orthorhombic Ca4NBiSe (space group No. 63), neutral bismuth-on-selenium antisite (BiSe), calculated in a cell of 28 atoms
functional: r2SCAN+SOC
calculated widest DOS gap near the Fermi level EF: 0.671 eV
calculated occupied-unoccupied gap: 0.000 eV

orthorhombic Cu2ZnGeS2Se2 (space group No. 42), neutral interstitial argon (Ar_i), calculated in a cell of 40 atoms
functional: hybrid DFT (HSE06)
calculated widest DOS gap near the Fermi level EF: 1.337 eV
calculated occupied-unoccupied gap: 1.337 eV
expt.: Cu2ZnGeS2Se2 (alloy, I-4): band gap = 1.69 eV (film, external quantum efficiency edge)

wolframite-type zinc tungstate, substitutional tin impurity at the zinc site (SnZn), 1 out of 4
functional: DFT-PBEsol
calculated widest DOS gap near the Fermi level EF: 1.731 eV
calculated occupied-unoccupied gap: 0.875 eV

post-perovskite magnesium metasilicate, substitutional rhodium impurity at the magnesium site (RhMg), 1 out of 12
functional: r2SCAN+rVV10
remark: doubtful
calculated widest DOS gap near the Fermi level EF: 1.347 eV
expt.: undoped MgSiO3 (enstatite, Pbca): band gap = 8.8 eV (300 K, normal-incidence specular reflectance)

rhombohedral KCrSeTe (space group No. 160), neutral interstitial hydrogen (H_i), calculated in a cell of 28 atoms
functional: hybrid DFT (HSE06)
calculated widest DOS gap near the Fermi level EF: 1.004 eV
calculated occupied-unoccupied gap: 1.004 eV
M_tot per cell: 20 Bohr magnetons
maximum site-projected spin moment: 3.316 Bohr magnetons

tetragonal Sn2TiO4 (space group No. 135)
functional: HSEsol
calculated widest DOS gap near the Fermi level EF: 1.987 eV
calculated occupied-unoccupied gap: 1.987 eV
expt.: band gap = 1.5 eV (powder, surface photovoltage spectroscopy)

RuAl2 (space group I4/mmm)
functional: hybrid DFT (HSE06)
calculated widest DOS gap near the Fermi level EF: 0.449 eV
calculated occupied-unoccupied gap: 0.449 eV
expt.: RuAl2 (Fddd): band gap = 0.3 eV (polycrystal, 95% dense, Arrhenius fit of resistivity above 500 K)

alpha-vanadium pentoxide (space group No. 59), substitutional ruthenium impurity at the vanadium site (Ru_V), 1 out of 8
functional: DD-RSH-CAM
remark: doubtful
calculated widest DOS gap near the Fermi level EF: 3.385 eV
expt.: undoped V2O5 (Pmmn): band gap = 2.1 eV

4M-yttrium fluoroselenide
functional: GAM
calculated widest DOS gap near the Fermi level EF: 2.200 eV
calculated occupied-unoccupied gap: 2.200 eV

monoclinic ordered W0.75Mo0.25Se0.75Te1.25 (space group No. 8)
functional: optB88-vdW
calculated widest DOS gap near the Fermi level EF: 0.782 eV
calculated occupied-unoccupied gap: 0.782 eV

orthorhombic ordered In0.5Ga0.5P0.5Sb0.5 (space group No. 25)
functional: DFT (r2SCAN)
calculated widest DOS gap near the Fermi level EF: 0.247 eV
calculated occupied-unoccupied gap: 0.247 eV

MgCu2SiS4 (space group Pmn21), Ga substituting for Cu, 1 in 8
functional: hybrid DFT (HSE06)
calculated widest DOS gap near the Fermi level EF: 2.364 eV
calculated occupied-unoccupied gap: 2.364 eV
expt.: undoped MgCu2SiS4 (orthorhombic, Pmn21): band gap = 3.2 eV

orthorhombic MgVO3 (space group No. 63), substitutional zinc impurity at the vanadium site (Zn_V), with 12.5% zinc
functional: DFT-PBEsol
remark: doubtful
calculated widest DOS gap near the Fermi level EF: 0.391 eV

SiO2 (space group P6322)
functional: SCAN+rVV10
calculated widest DOS gap near the Fermi level EF: 5.989 eV
calculated occupied-unoccupied gap: 5.989 eV
expt.: SiO2 (amorphous): band gap = 8.9 eV (approximate)

tetragonal CuAlTe2 (copper aluminum ditelluride) (space group No. 122), substitutional iron impurity at the copper site (FeCu), 1 out of 8
functional: DSH
calculated widest DOS gap near the Fermi level EF: 1.904 eV
calculated occupied-unoccupied gap: 1.904 eV
M_tot per cell: 3 Bohr magnetons
maximum site-projected spin moment: 3.029 Bohr magnetons
expt.: undoped CuAlTe2 (I-42d): band gap = 2.18 eV (single crystal, 80 K, absorption edge from transmission and reflection)

cubic Cs2KInCl6 (space group No. 225), substitutional cadmium impurity at the indium site (CdIn), 1 out of 4
functional: rMS-RPBEl
calculated widest DOS gap near the Fermi level EF: 4.133 eV
calculated occupied-unoccupied gap: 0.000 eV